According to PET-MAD-S 1.6 (machine-learned potential), cubic BAs (F-43m) has a mean lattice thermal conductivity at 300 K of 1202 W/(m K) and a mean lattice thermal conductivity at 300 K with a single isotope of each element of 1372 W/(m K). Experiment gives it a thermal conductivity of 2400 W/(m K) (295 K, nanosecond TDTR with no transducer).